DFT results

Measurements on GaS (P63/mmc) find a work function of 5.8 eV (ultraviolet photoemission in ultrahigh vacuum). According to DFT-r2SCAN, GaS(0 1 0) surface (Pnnm, #58) (9.3 Å slab) has an electron work function of 4.84 eV.
At the EV93 level, the (11-20) surface of NiCu4Al2 (R3m) (6.6 Å film) shows an electron work function of 3.92 eV.